Simulation summary

Measurements on IrMnSi (Pnma) find an ordered moment of 3.8 μB (for Mn, non-collinear cycloidal magnetic structure, neutron scattering). We ran r²SCAN on IrMnSi in Pnma and found that its site magnetic moment (max.) is 3.86 Bohr magnetons, its magnetic polarization J is 0.00 T, its magnitude of the spin polarisation P at the Fermi energy is 0.00 % and its E(lowest non-FM order) − E(FM) is -25 meV per magnetic atom. We ran OFR2 on Heusler GaTiFe₂ and found that its site magnetic moment (max.) is 0.62 Bohr magnetons, its magnetic polarization J is 0.21 T, its magnitude of the spin polarisation P at the Fermi energy is 85 % and its E(lowest non-FM order) − E(FM) is 26 meV per magnetic atom. As measured, FeMnB2 (alloy, Pnma) has a saturation moment per atom of 0.6816 μB (magnetometry). When FeMnB₂ in P2₁/m is calculated with r²SCAN, the site magnetic moment (max.) is 2.17 Bohr magnetons, the magnetic polarization J is 1.48 T, the magnitude of the spin polarisation P at the Fermi energy is 17 % and the E(lowest non-FM order) − E(FM) is 59 meV per magnetic atom. We ran r²SCAN on Mn2Al3 in P4132 and found that its site magnetic moment (max.) is 2.67 Bohr magnetons, its magnetic polarization J is 0.00 T, its magnitude of the spin polarisation P at the Fermi energy is 0.00 % and its E(lowest non-FM order) − E(FM) is -131 meV per magnetic atom. We ran r²SCAN on Mn₄PrRbP₄ in P4/mmm (remark: 4f moments left out) and found that its site magnetic moment (max.) is 3.52 Bohr magnetons, its magnetic polarization J is 0.00 T, its magnitude of the spin polarisation P at the Fermi energy is 0.00 % and its E(lowest non-FM order) − E(FM) is -296 meV per magnetic atom. When GaFe₂AgTe₄ in I4̄2m is calculated with r2SCAN+rVV10, the site magnetic moment (max.) is 3.26 Bohr magnetons, the magnetic polarization J is 0.00 T and the E(lowest non-FM order) − E(FM) is -165 meV per magnetic atom. When Co₂MgSi in P4/mmm is calculated with r²SCAN, the site magnetic moment (max.) is 0.65 Bohr magnetons, the magnetic polarization J is 0.00 T, the magnitude of the spin polarisation P at the Fermi energy is 0.00 % and the E(lowest non-FM order) − E(FM) is -19 meV per magnetic atom. We ran r2SCAN+U on CuFeO3 in R-3 and found that its site magnetic moment (max.) is 3.82 Bohr magnetons, its magnetic polarization J is 0.72 T and its E(lowest non-FM order) − E(FM) is -255 meV per magnetic atom. When HfNi5 in F-43m is calculated with r²SCAN, the site magnetic moment (max.) is 0.64 Bohr magnetons, the magnetic polarization J is 0.24 T, the magnitude of the spin polarisation P at the Fermi energy is 59 % and the E(lowest non-FM order) − E(FM) is 51 meV per magnetic atom. When VCa₅O₆ in C2/m is calculated with HSE06, the site magnetic moment (max.) is 2.31 Bohr magnetons, the magnetic polarization J is 0.00 T and the E(lowest non-FM order) − E(FM) is -4 meV per magnetic atom. We ran r²SCAN on Au₂Ti in I4/mmm and found that its site magnetic moment (max.) is 0.65 Bohr magnetons, its magnetic polarization J is 0.00 T, its magnitude of the spin polarisation P at the Fermi energy is 0.00 % and its E(lowest non-FM order) − E(FM) is -18 meV per magnetic atom. When W₅Li₇O₁₆ in P1 is calculated with r2SCAN+U, the site magnetic moment (max.) is 0.41 Bohr magnetons, the magnetic polarization J is 0.00 T and the E(lowest non-FM order) − E(FM) is -3 meV per magnetic atom. We ran r2SCAN+U on VTi₂O₅ in Cmcm and found that its site magnetic moment (max.) is 1.80 Bohr magnetons, its magnetic polarization J is 0.38 T, its magnitude of the spin polarisation P at the Fermi energy is 100 % and its E(lowest non-FM order) − E(FM) is 26 meV per magnetic atom. Measurements on Cr5Ba5O14 (P-3m1) find an ordered moment of 1.4 μB (5-layer polytype, for Cr, 5 K, neutron powder diffraction). When Cr₅Ba₅O₁₄ in P3̄m1 is calculated with HSE06, the site magnetic moment (max.) is 2.38 Bohr magnetons, the magnetic polarization J is 0.00 T and the E(lowest non-FM order) − E(FM) is -71 meV per magnetic atom. We ran r²SCAN on Zr2Mo3Co in P63/mmc and found that its site magnetic moment (max.) is 1.55 Bohr magnetons, its magnetic polarization J is 0.00 T, its magnitude of the spin polarisation P at the Fermi energy is 0.00 % and its E(lowest non-FM order) − E(FM) is -42 meV per magnetic atom. We ran r²SCAN on GdCaO₂ in I4₁/amd and found that its site magnetic moment (max.) is 6.95 Bohr magnetons, its magnetic polarization J is 0.00 T, its magnitude of the spin polarisation P at the Fermi energy is 0.00 % and its E(lowest non-FM order) − E(FM) is -27 meV per magnetic atom. We ran HSE06 on CrP₂O₇ in P2₁ and found that its site magnetic moment (max.) is 1.68 Bohr magnetons, its magnetic polarization J is 0.19 T and its E(lowest non-FM order) − E(FM) is 1 meV per magnetic atom. We ran r²SCAN on MoTiN₂ in P4/mmm and found that its site magnetic moment (max.) is 0.66 Bohr magnetons, its magnetic polarization J is 0.00 T, its magnitude of the spin polarisation P at the Fermi energy is 0.00 % and its E(lowest non-FM order) − E(FM) is -27 meV per magnetic atom. When Ti₂Cr₂LaCa₃O₁₂ in P1 is calculated with r2SCAN+U, the site magnetic moment (max.) is 2.25 Bohr magnetons, the magnetic polarization J is 0.00 T and the E(lowest non-FM order) − E(FM) is -11 meV per magnetic atom. We ran r²SCAN on Cu3Ni4ScO12 in Im-3 and found that its site magnetic moment (max.) is 0.87 Bohr magnetons, its magnetic polarization J is 0.26 T, its magnitude of the spin polarisation P at the Fermi energy is 100 % and its E(lowest non-FM order) − E(FM) is 18 meV per magnetic atom. We ran r²SCAN on Fe₅Mn₂ in P1̄ and found that its site magnetic moment (max.) is 3.58 Bohr magnetons, its magnetic polarization J is 1.73 T, its magnitude of the spin polarisation P at the Fermi energy is 28 % and its E(lowest non-FM order) − E(FM) is -11 meV per magnetic atom. We ran r²SCAN on W3Mn3B4 in Amm2 and found that its site magnetic moment (max.) is 2.48 Bohr magnetons, its magnetic polarization J is 0.00 T, its magnitude of the spin polarisation P at the Fermi energy is 0.00 % and its E(lowest non-FM order) − E(FM) is -13 meV per magnetic atom. When Ga₅Pu in I4/mmm is calculated with r²SCAN, the site magnetic moment (max.) is 5.29 Bohr magnetons, the magnetic polarization J is 0.00 T, the magnitude of the spin polarisation P at the Fermi energy is 0.00 % and the E(lowest non-FM order) − E(FM) is -79.1 meV per magnetic atom. In the lab, NiNd2O4 (low-temperature tetragonal (LTT) Ruddlesden-Popper, P42/ncm) shows an ordered moment of 3.2 μB (powder, for Nd, 1.5 K, earlier experiment). When NiNd₂O₄ in Cmce is calculated with r2SCAN+U (remark: 4f moments left out), the site magnetic moment (max.) is 1.61 Bohr magnetons, the magnetic polarization J is 0.00 T and the E(lowest non-FM order) − E(FM) is -120 meV per magnetic atom. When Fe₂MoB₄ in Immm is calculated with r²SCAN, the site magnetic moment (max.) is 1.92 Bohr magnetons, the magnetic polarization J is 0.00 T, the magnitude of the spin polarisation P at the Fermi energy is 0.00 % and the E(lowest non-FM order) − E(FM) is -86 meV per magnetic atom. When Cr₅Si in Cmmm is calculated with r²SCAN, the site magnetic moment (max.) is 2.23 Bohr magnetons, the magnetic polarization J is 0.00 T, the magnitude of the spin polarisation P at the Fermi energy is 0.00 % and the E(lowest non-FM order) − E(FM) is -115 meV per magnetic atom. When SrCu2O3 in Cmmm is calculated with r²SCAN, the site magnetic moment (max.) is 0.51 Bohr magnetons, the magnetic polarization J is 0.00 T and the E(lowest non-FM order) − E(FM) is -105 meV per magnetic atom. We ran r²SCAN on NiCrAs₂ in P3̄m1 and found that its site magnetic moment (max.) is 2.99 Bohr magnetons, its magnetic polarization J is 0.00 T, its magnitude of the spin polarisation P at the Fermi energy is 0.00 % and its E(lowest non-FM order) − E(FM) is -10 meV per magnetic atom. We ran r²SCAN on AlFe₃Mn₂ in Cmmm and found that its site magnetic moment (max.) is 3.22 Bohr magnetons, its magnetic polarization J is 0.00 T, its magnitude of the spin polarisation P at the Fermi energy is 0.00 % and its E(lowest non-FM order) − E(FM) is -65 meV per magnetic atom. We ran r2SCAN+U on CoCaF₅ in C2/c and found that its site magnetic moment (max.) is 3.11 Bohr magnetons, its magnetic polarization J is 0.00 T and its E(lowest non-FM order) − E(FM) is -30 meV per magnetic atom. We ran r²SCAN on Au₃Mn in P6₃/mmc and found that its site magnetic moment (max.) is 4.36 Bohr magnetons, its magnetic polarization J is 0.00 T, its magnitude of the spin polarisation P at the Fermi energy is 0.00 % and its E(lowest non-FM order) − E(FM) is -19 meV per magnetic atom. We ran r²SCAN on Cr₄Zr₄Si₇ in I4/mmm and found that its site magnetic moment (max.) is 2.01 Bohr magnetons, its magnetic polarization J is 0.00 T, its magnitude of the spin polarisation P at the Fermi energy is 0.00 % and its E(lowest non-FM order) − E(FM) is -121 meV per magnetic atom.